Simulation summary

Experimentally, unstrained ZnO (P63mc) has a band gap of 3.37 eV (powder, 10 K, photoluminescence). HSE06@PBE gives wurtzite zinc oxide ((0001) in-plane biaxial strain of +0.75%) a computed band gap of 2.4 eV.
PBEsol predicts that C4 N2 Ta3 Ti3 (P4mm, tetragonal) (remark: doubtful: it includes the strain energy of another functional's geometry) has a formation energy of -1.1 eV/atom.
Experiment gives unstrained SiC (4H, P63mc) an electronic permittivity of 6.78 (along c). r2SCAN predicts that 4H-silicon carbide (P6_3mc, hexagonal) (+2.4% axial strain along [1-100] at fixed cross-section) has a mean electronic relative permittivity of 6.687.
MS2 gives Be1 F4 K1 Na1 (P6_3, hexagonal) (remark: doubtful) a hole mass (harmonic mean over directions) of 5.790 m_e.